DFT-PBE run on Cu2TlTe2 in I4/mmm, Ni substituting for Cu, 1 in 10 finished: DOS near E_F (about ±0.4 eV) = 0.419 states/eV per atom
DFT (r2SCAN) run on ordered Hf0.5Ti0.5Si2(010) surface in Amm2, orthorhombic, 3.6 Å thick film finished: DOS near E_F (about ±0.2 eV) = 0.949 states/eV per atom
DFT-PBEsol run on monoclinic InGaO3 in C2/m finished: cell volume per atom = 12 Å³/atom; vs experiment: InGaO3 (P63/mmc): volume 11.42 Å³/atom (diffraction)
DFT-PBEsol run on CuPt-type In0.5Al0.5P, point defect Ge_P (next to 1 Al and 3 In), -2.4% biaxial strain in the (0001) plane (cubic {111}), 7.14% Ge substitution finished: a-axis length = 3.913 Å, lattice parameter c = 20.15 Å, average nearest-neighbor distance at the 4-coordinate dopant site = 2.501 Å, ΔV_atom/V_atom = 1.034 %
DFT-PBEsol run on NbSi2 (niobium disilicide), (0001)-oriented slab, film thickness ~9 Å finished: work function φ = 4.0 eV
optB86b-vdW run on vulcanite CuTe in Pmmn, sheet, 1 layer finished: work function φ = 4.7 eV
DFT (LDA) run on HfTaSe4 in C2/m finished: DOS near E_F (about ±0.2 eV) = 0.360 states/eV per atom
DFT-PBEsol run on In3PAsSb in P3m1, trigonal finished: cell volume per atom = 29 Å³/atom